We ran r2SCAN meta-GGA on tetragonal InMgY₂N (P4/mmm) and found that its cell volume per atom is 20.4 Å^3/atom.

When Eu2(HPO3)3 (P-1) is calculated with r2SCAN meta-GGA, the cell volume per atom is 13.2 Å^3/atom.

When orthorhombic Pt₃RhLa₄ (Pmm2) is calculated with r2SCAN meta-GGA, the cell volume per atom is 24.9 Å^3/atom.

When monoclinic Zn₃Ni₄Ti₂ (C2/m) is calculated with r2SCAN meta-GGA, the cell volume per atom is 12.4 Å^3/atom.

When Sr2AgAu4Sn3 (P-4m2) is calculated with r2SCAN meta-GGA, the cell volume per atom is 24.6 Å^3/atom.

We ran r2SCAN meta-GGA on orthorhombic AlZnAu₃ (Cmcm) and found that its cell volume per atom is 16.1 Å^3/atom.

When orthorhombic AlMgLa₂ (Imm2) is calculated with r2SCAN meta-GGA, the cell volume per atom is 28.7 Å^3/atom.

We ran r2SCAN meta-GGA on orthorhombic BiAgO₃ (Cmmm) and found that its cell volume per atom is 14.9 Å^3/atom. In experiments on BiAgO3 (R-3), the volume is 14.81 Å³/atom (diffraction).

When rhombohedral La₂Ge₂Te (R-3m) is calculated with r²SCAN+rVV10, the cell volume per atom is 27.9 Å^3/atom.

When trigonal Mn₂NaK₃Cl₉ (P-3m1) is calculated with r²SCAN+U+rVV10, the cell volume per atom is 25.0 Å^3/atom.

When orthorhombic C₁₄H₁₈N₃OP (Cmc2₁) is calculated with r²SCAN+rVV10, the cell volume per atom is 8.9 Å^3/atom.

We ran r2SCAN meta-GGA on orthorhombic Zn₆PdRh₅ (Cmmm) and found that its cell volume per atom is 13.4 Å^3/atom.

We ran r2SCAN meta-GGA on trigonal PdZnCuF₆ (P-31c) and found that its cell volume per atom is 12.2 Å^3/atom.

When HgPtCl5 (C2/c) is calculated with r²SCAN+rVV10, the cell volume per atom is 24.3 Å^3/atom.

When PbBi2Se2S2 (R-3m) is calculated with r²SCAN+rVV10, the cell volume per atom is 27.5 Å^3/atom.

When tetragonal Au₂RhSc (P4/mmm) is calculated with r2SCAN meta-GGA, the cell volume per atom is 16.5 Å^3/atom.

We ran r²SCAN+U+rVV10 on monoclinic VHg₃O₂F₆ (C2/m) and found that its cell volume per atom is 15.1 Å^3/atom.

We ran r2SCAN meta-GGA on trigonal Ga₂In₂MgSr (P-3m1) and found that its cell volume per atom is 24.4 Å^3/atom.

When BaRu2Ga2B (P4/mmm) is calculated with r2SCAN meta-GGA, the cell volume per atom is 18.1 Å^3/atom.

When tetragonal CuAgLa₂O₂S₂ (P-4m2) is calculated with r2SCAN meta-GGA, the cell volume per atom is 17.9 Å^3/atom.

When Ni2CuB2 (P4/mbm) is calculated with r2SCAN meta-GGA, the cell volume per atom is 8.5 Å^3/atom.

We ran r²SCAN+U on rhombohedral U₄Na₃O₁₂ (R-3) and found that its cell volume per atom is 14.9 Å^3/atom.

When Ta2NbPt3 (Pmma) is calculated with r2SCAN meta-GGA, the cell volume per atom is 16.2 Å^3/atom.

When monoclinic PuBi₂K₃Se₆ (C2/m) is calculated with r²SCAN+rVV10, the cell volume per atom is 30.0 Å^3/atom.